Simulation summary

| Formula | Space group | Case | Functional | Result | experimental value |
|---|---|---|---|---|---|
| potassium silver vanadium oxide (KAg$_{11}$V$_{4}$O$_{16}$) | Pbca, #61 | - | r²SCANh | theoretical least direct gap 1.97 eV | - |
| B2 ScAg | Pm-3m | - | LAK | energy of formation -0.10 eV per atom | formation enthalpy = -52.5 kJ/mol |
| C54-TiSi$_{2}$ | - | - | vdW-DF-cx | isotropic shear modulus 116 GPa; isotropic Young's modulus 276 GPa; isotropic Poisson's ratio 0.190; elastic constant C11 323 GPa; elastic constant C12 30.0 GPa; elastic constant C13 86.3 GPa | shear modulus = 116.9 GPa (single crystal, Hill average of Nakamura's measured elastic constants), Young's modulus = 244 GPa (polycrystal, nanoindentation at 50 mN), Poisson's ratio = 0.188 (single crystal, Hill average of Nakamura's measured elastic constants) |
| cubic AlN | F$\bar{4}$3m, #216 | - | vdW-DF3-opt2 | lattice constant a 4.386 Å | a = 4.38 Å (zincblende) |
| MgZn2-type Fe$_{2}$Sc | - | - | vdW-DF2 | lattice constant a 4.996 Å; lattice constant c 8.190 Å | a = 4.974, c = 8.135 Å (300 K, powder XRD) |
| zinc-blende ZnSe | - | - | PBEsol | static permittivity 10.3 | static permittivity = 9.2 (300 K) |
| orthorhombic Sb2Se3 | Pnma | on the r2SCAN+rVV10 structure | r²SCAN+rVV10 with independent particles and HSE06's gap, where absorption reaches 1 per μm | theoretical optical gap 1.50 eV | band gap = 1.2 eV (orthorhombic) |
| α-CeC$_{2}$ | - | - | r²SCAN+rVV10 | volume 15.2 Å³ per atom | volume = 16.21 Å³/atom (diffraction) |
| KV$_{2}$O$_{13}$I$_{3}$ | Ima2, #46 | - | r²SCAN+rVV10 | cohesive energy 4.06 eV per atom | - |
| scheelite-type MoSrO$_{4}$ | I4$_{1}$/a, #88 | on the r2SCAN structure | r²SCAN with independent particles and HSE06's gap, where absorption reaches 1 per μm | theoretical optical gap 5.49 eV | - |
| AlMnCu$_{2}$ Heusler alloy | Fm$\bar{3}$m, #225 | - | RPBE | volume 13.5 Å³ per atom | volume = 13.17 Å³/atom (diffraction) |
| Yb2CdS4 | Fd-3m | - | PBE0 | theoretical least direct gap 2.81 eV | band gap = 2.4 eV (powder, 300 K, optical) |
| alpha-IrV | Cmmm, #65 | - | AM05 | lattice constant a 5.757 Å; lattice constant b 6.655 Å; lattice constant c 2.774 Å | a = 5.791, b = 6.756, c = 2.796 Å (diffraction, on the paper's own axes) |
| YNaTe$_{4}$O$_{10}$ | P4$_{2}$/nbc, #133 | - | LDA | energy of formation -1.84 eV per atom | - |
| olivine-type Mg$_{2}$GeSe$_{4}$ | - | on the r2SCAN structure | an optimally tuned hybrid with spin-orbit coupling | theoretical band gap 2.91 eV | band gap = 2.02 eV (orthorhombic, single crystal) |
| NH$_{6}$AsO$_{4}$ | I$\bar{4}$2d, #122 | - | PBE+D3 | lattice constant a 7.580 Å; lattice constant c 7.892 Å | a = 7.7, c = 7.716 Å (tetragonal, paraelectric, 293 K) |